Within DFT-PBEsol, Cd1 Hg1 Se1 Te3 Zn2 (space group Cm) (biaxially strained by +2% in the (001) plane, cell otherwise fixed) is found to have a minimum optical phonon frequency ω_min at the Γ point (imaginary modes negative) of 27.39 1/cm. InGaZnO4 (space group R3m) was studied in DFT-PBEsol, where its minimum optical phonon frequency ω_min at the Γ point (imaginary modes negative) equals 86.69 1/cm, its isotropic average of the lattice thermal conductivity tensor at room temperature equals 20.88 W/mK, its κL (⊥ c, 300 K) equals 23.10 W/mK, its κph ∥ c at room temperature equals 16.44 W/mK and its isotopically pure lattice thermal conductivity κ_pure at room temperature, averaged over x, y and z equals 21.29 W/mK. lead cadmium tin sulfide (Pb3CdSnS5) (space group R3m) (-0.5% strain applied along the [0001] axis) was studied in DFT-r2SCAN (remark: without LO-TO splitting), where its highest Γ-point phonon frequency equals 247 1/cm. Pb2 S1 Se3 (space group R-3m) was studied in PET-OMat-S (machine-learned potential), where its polycrystalline shear wave velocity equals 1.394 km s⁻¹ and its Debye temperature from elastic constants equals 150.3 K. Within HISS, rhodium aluminum silicide (Rh2AlSi2) (space group P-3m1) is found to have a bulk modulus B0 of 206 GPa. B3 N2 P1 (space group C222) was studied in GFN1-xTB (tight binding), where its mean atomic volume equals 7.8 A^3/atom. Within SevenNet-0 (machine-learned potential), strontium niobium oxide (SrNbO3) (space group R-3c) is found to have a mean atomic volume of 13.6 A^3/atom. As measured, SrNbO3 (Pnma) has a volume of 13.07 Å³/atom (diffraction). BaAuGa2Al intermetallic (space group I-4m2) was studied in DFT-PBEsol, where its mean atomic volume equals 21.8 A^3/atom.